Simulation summary

We ran PBE on hexagonal BaBr2 and found that its calculated density is 4.719 g/cm3, its average nearest-neighbor distance ⟨dNN⟩ is 3.333 Å, its cell length a is 8.575 Å, its lattice parameter c is 4.925 Å and its mean distance between the Br site and its first-shell neighbors is 3.613 Å. In the lab, BaBr2 (orthorhombic, Pnma) shows a density of 4.781 g/cm³ (298 K).
When GeBi2Te4 (R-3m) is calculated with PET-MAD-S 1.6 (machine-learned potential), the atomic volume is 32 Å³/atom. In experiments on it, the volume is 29.61 Å³/atom (diffraction).